Computed values

one-dimensional long-period superstructure PdCu3 (P4/mmm)
functional: MEAM (force field)
mean atomic volume: 12.0 Å^3/atom
observed: PdCu3 (P4mm): volume = 12.61 Å³/atom (diffraction)

monoclinic InSe (C2/m)
functional: r²SCAN+rVV10
mean atomic volume: 26.8 Å^3/atom

La2Y2Lu2O9 (P3m1)
functional: MACE-MPA-0 (machine-learned potential)
mean atomic volume: 14.4 Å^3/atom

Ni5Pt3PdFe3 (No. 47)
functional: EAM (force field)
remark: doubtful: it relaxed to a cell whose proportions differ from the given one's by over 8%
mean atomic volume: 12.1 Å^3/atom

cesium silver antimony iodide (Cs2AgSbI6) (No. 123), -0.75% [110] uniaxial strain
functional: PBE+D3
mean atomic volume: 44.6 Å^3/atom

NiPtRu2 (No. 156), (0001)-plane biaxial strain: -1%
functional: optB88-vdW
mean atomic volume: 13.6 Å^3/atom

NbTaN (No. 8), -0.8% [100] uniaxial strain
functional: r²SCAN
mean atomic volume: 13.3 Å^3/atom

Ho2YMn2Si3 (Cmcm)
functional: PBE
mean atomic volume: 19.0 Å^3/atom

rubidium sulphide (Rb2S) (No. 62)
functional: RPBE
mean atomic volume: 39.6 Å^3/atom
observed: Rb2S (Fm-3m): volume = 37.31 Å³/atom (diffraction)

ScGaInAs3 (No. 107)
functional: PBE
mean atomic volume: 22.5 Å^3/atom

Zr2WMoS8 (P3m1), -1.5% uniaxial strain along [1-100]
functional: PBE+D3(BJ)
mean atomic volume: 19.2 Å^3/atom

orthorhombic magnesium silicon nitride (No. 33), (001)-plane biaxial strain: +1.6%
functional: PET-OMat-S (machine-learned potential)
mean atomic volume: 11.1 Å^3/atom

La2CdP2Te (No. 187)
functional: PBE
mean atomic volume: 34.8 Å^3/atom

Pb2ZrTiO6 (I4mm)
functional: MACE-MPA-0 (machine-learned potential)
mean atomic volume: 14.2 Å^3/atom

CrCoHoSi2 (No. 72)
functional: PBE
mean atomic volume: 15.2 Å^3/atom

MgSrS2 (No. 166)
functional: PET-OMAD-S+D3(BJ) (machine-learned potential)
mean atomic volume: 20.8 Å^3/atom

Si3Ge2Sn (No. 44), (001)-plane biaxial strain: -1%
functional: GFN1-xTB (tight binding)
mean atomic volume: 24.0 Å^3/atom

GeSSe (No. 9)
functional: PBEsol
mean atomic volume: 25.1 Å^3/atom

In4BP4As (No. 44)
functional: GFN1-xTB (tight binding)
mean atomic volume: 23.6 Å^3/atom

indium bismuthide (InBi) (No. 225)
functional: RPBE
mean atomic volume: 32.7 Å^3/atom
observed: InBi (P4/nmm): volume = 29.88 Å³/atom (diffraction)

SiSn (Pm-3m)
functional: WC
mean atomic volume: 20.7 Å^3/atom

rhodium silicide (RhSi) (No. 14), -2.4% [001] uniaxial strain
functional: PET-OMAD-S (machine-learned potential)
mean atomic volume: 12.8 Å^3/atom
observed: unstrained RhSi (P21/c): volume = 13.04 Å³/atom (diffraction)

TiPt3S6Se2 (P3m1), +1.2% biaxial strain in the (0001) plane
functional: GFN1-xTB (tight binding)
mean atomic volume: 17.3 Å^3/atom

delta-molybdenum mononitride (No. 186), (0001)-plane biaxial strain: -1.2%
functional: PBE
mean atomic volume: 10.0 Å^3/atom
observed: unstrained MoN (P63mc): volume = 10.01 Å³/atom (diffraction)